Computed values

## MgAgAuSn (F-43m)
DFT (PBE) results
mean density of states in a window of roughly ±0.2 eV centred on E_F: 0.307 states/eV per atom

## trigonal Pd-Ni-In compound PdNiIn3 (P3m1), under uniaxial strain of -0.75% in the [11-20] direction
DFT (PBEsol) results
mean density of states in a window of roughly ±0.2 eV centred on E_F: 0.305 states/eV per atom
energy difference ΔE with respect to the unstrained lattice: 0.344 meV per atom
σ (uniaxial, tension positive): -0.816 GPa

## tetragonal TaGeSi (P4/mmm), cell parameters taken from WGeSi
DFT (PBEsol) results
mean density of states in a window of roughly ±0.2 eV centred on E_F: 0.252 states/eV per atom

## NbCo2Ge (Fm-3m), at 8 GPa
WC results
mean density of states in a window of roughly ±0.2 eV centred on E_F: 1.147 states/eV per atom
average Fermi velocity: 1.698 10⁵ m/s
electron spin polarization in an energy window around E_F: -62.20 %
largest local magnetic moment (spin contribution): 0.772 μB

## tetragonal gadolinium cobalt aluminum arsenide (Gd2Co2AlAs) (P4mm)
DFT (PBE) results
mean density of states in a window of roughly ±0.2 eV centred on E_F: 0.812 states/eV per atom
electron spin polarization in an energy window around E_F: -14.81 %
largest local magnetic moment (spin contribution): 6.876 μB

## ZrCuHg2 (F-43m), +1% biaxial strain in the (001) plane
DFT (PBEsol) results
mean density of states in a window of roughly ±0.2 eV centred on E_F: 0.404 states/eV per atom
average Fermi velocity: 5.774 10⁵ m/s
energy difference ΔE with respect to the unstrained lattice: 0.461 meV per atom

## L12 FeNi3 (Pm-3m), 7.5 GPa
DFT (LDA) results
mean density of states in a window of roughly ±0.2 eV centred on E_F: 0.811 states/eV per atom
average Fermi velocity: 2.687 10⁵ m/s
electron spin polarization in an energy window around E_F: -60.56 %
largest local magnetic moment (spin contribution): 2.720 μB
measured: FeNi3 (Pm-3m) at ambient pressure: ordered moment 2.75 μB (for Fe, neutron diffraction)

## hexagonal Ru2GeO (P-6m2)
r2SCAN+rVV10 results
mean density of states in a window of roughly ±0.2 eV centred on E_F: 0.978 states/eV per atom

## tetragonal hafnium nickel silicide (HfNi2Si2) (I4/mmm), +2.4% biaxial strain in (001), no Poisson relaxation
DFT (PBE) results
mean density of states in a window of roughly ±0.2 eV centred on E_F: 0.516 states/eV per atom
average in-plane stress (σ_xx + σ_yy)/2 (tensile > 0): 7.869 GPa

## cubic V4CN3 (Pm-3m), 7.5 GPa
DFT (r2SCAN) results
mean density of states in a window of roughly ±0.2 eV centred on E_F: 0.706 states/eV per atom
polycrystalline shear modulus in the Voigt-Reuss-Hill approximation: 212.1 GPa
polycrystalline Young's modulus (Hill): 533.1 GPa
C11: 747.8 GPa
C12: 174.7 GPa
C44: 173.1 GPa

## ScNbGe2 (Pmn21), +0.75% biaxial strain in the (100) plane
DFT (PBE) results
remark: doubtful
mean density of states in a window of roughly ±0.2 eV centred on E_F: 0.279 states/eV per atom

## Nb2CN (P4/mmm), +2.25% shear strain between [110] and [001]
DFT (PBE) results
remark: doubtful: the differences between the cells may be largely numerical noise or rounding
mean density of states in a window of roughly ±0.2 eV centred on E_F: 0.435 states/eV per atom

## PdHgPb4 (I422)
DFT (PBE) results
mean density of states in a window of roughly ±0.2 eV centred on E_F: 0.417 states/eV per atom

## FeRhNi2 (Fm-3m)
DFT (LDA) results
remark: doubtful: a missing or small moment may come from starting with too little spin, or none
mean density of states in a window of roughly ±0.2 eV centred on E_F: 1.609 states/eV per atom
average Fermi velocity: 2.611 10⁵ m/s

## orthorhombic PbSi2CGe2 (Imm2)
DFT (PBEsol) results
mean density of states in a window of roughly ±0.2 eV centred on E_F: 0.384 states/eV per atom

## orthorhombic silver gallium antimonide (Ag6GaSb) (Pmm2), under uniaxial strain of -2.25% in the [100] direction
optB88-vdW results
mean density of states in a window of roughly ±0.2 eV centred on E_F: 0.295 states/eV per atom

## orthorhombic NiPdGeSi (Pmn21), under biaxial strain of +1% in the (100) plane
DFT (r2SCAN) results
mean density of states in a window of roughly ±0.2 eV centred on E_F: 0.299 states/eV per atom
energy difference ΔE with respect to the unstrained lattice: 0.897 meV per atom
average in-plane stress (σ_xx + σ_yy)/2 (tensile > 0): 1.128 GPa

## trigonal titanium cobalt nickel silicide (Ti2Co2NiSi4) (P3m1), under biaxial strain of -0.75% in the (11-20) plane
DFT (PBEsol) results
mean density of states in a window of roughly ±0.2 eV centred on E_F: 0.562 states/eV per atom
energy difference ΔE with respect to the unstrained lattice: 1.411 meV per atom
average in-plane stress (σ_xx + σ_yy)/2 (tensile > 0): -1.829 GPa

## MoReS2Se2 (P-6m2)
LDA (VWN) results
mean density of states in a window of roughly ±0.2 eV centred on E_F: 0.456 states/eV per atom

## NaCl-type lanthanum monosulfide
DFT (r2SCAN) results
mean density of states in a window of roughly ±0.2 eV centred on E_F: 0.544 states/eV per atom
average Fermi velocity: 7.376 10⁵ m/s

## rhombohedral VTaCN (R3m)
DFT (r2SCAN) results
mean density of states in a window of roughly ±0.2 eV centred on E_F: 0.407 states/eV per atom
average Fermi velocity: 4.804 10⁵ m/s

## tetragonal titanium iridium silicide (TiIrSi2) (P4/mmm)
DFT (LDA) results
mean density of states in a window of roughly ±0.2 eV centred on E_F: 0.532 states/eV per atom
average Fermi velocity: 4.120 10⁵ m/s

## NbTiN2 (P4/mmm)
DFT (r2SCAN) results
mean density of states in a window of roughly ±0.2 eV centred on E_F: 0.435 states/eV per atom
average Fermi velocity: 8.366 10⁵ m/s

## SnCSi6 (R3m)
DFT (PBE) results
remark: doubtful
mean density of states in a window of roughly ±0.2 eV centred on E_F: 0.088 states/eV per atom

## tetragonal TiGe2TaO6 (P4/mmm)
DFT (PBE) results
mean density of states in a window of roughly ±0.2 eV centred on E_F: 0.309 states/eV per atom

## trigonal Cu2MgSiO4 (P-3m1)
DFT (PBE) results
remark: doubtful
mean density of states in a window of roughly ±0.2 eV centred on E_F: 0.362 states/eV per atom

## rhombohedral NiAgAsCl (R3m), 20 GPa
DFT (PBEsol) results
mean density of states in a window of roughly ±0.2 eV centred on E_F: 0.450 states/eV per atom
average Fermi velocity: 3.925 10⁵ m/s

## orthorhombic Au-Ga compound AuGa3 (Amm2), under biaxial strain of +3% in the (001) plane
DFT (PBEsol) results
mean density of states in a window of roughly ±0.2 eV centred on E_F: 0.376 states/eV per atom
average in-plane stress (σ_xx + σ_yy)/2 (tensile > 0): 1.528 GPa

## hexagonal Hf2Ta2CN3 (P-6m2)
PW91 results
mean density of states in a window of roughly ±0.2 eV centred on E_F: 0.333 states/eV per atom

## D022 VNi3 (I4/mmm)
DFT (PBEsol) results
mean density of states in a window of roughly ±0.2 eV centred on E_F: 0.663 states/eV per atom
average Fermi velocity: 2.733 10⁵ m/s

## hexagonal lanthanum bismuth iron oxide (La2BiFeO6) (P-6m2)
revPBE results
mean density of states in a window of roughly ±0.2 eV centred on E_F: 0.285 states/eV per atom
electron spin polarization in an energy window around E_F: 3.47 %
largest local magnetic moment (spin contribution): 3.211 μB

## SrCdPCl (Pmm2), on the lattice of CaCdPCl
RPBE results
mean density of states in a window of roughly ±0.2 eV centred on E_F: 0.080 states/eV per atom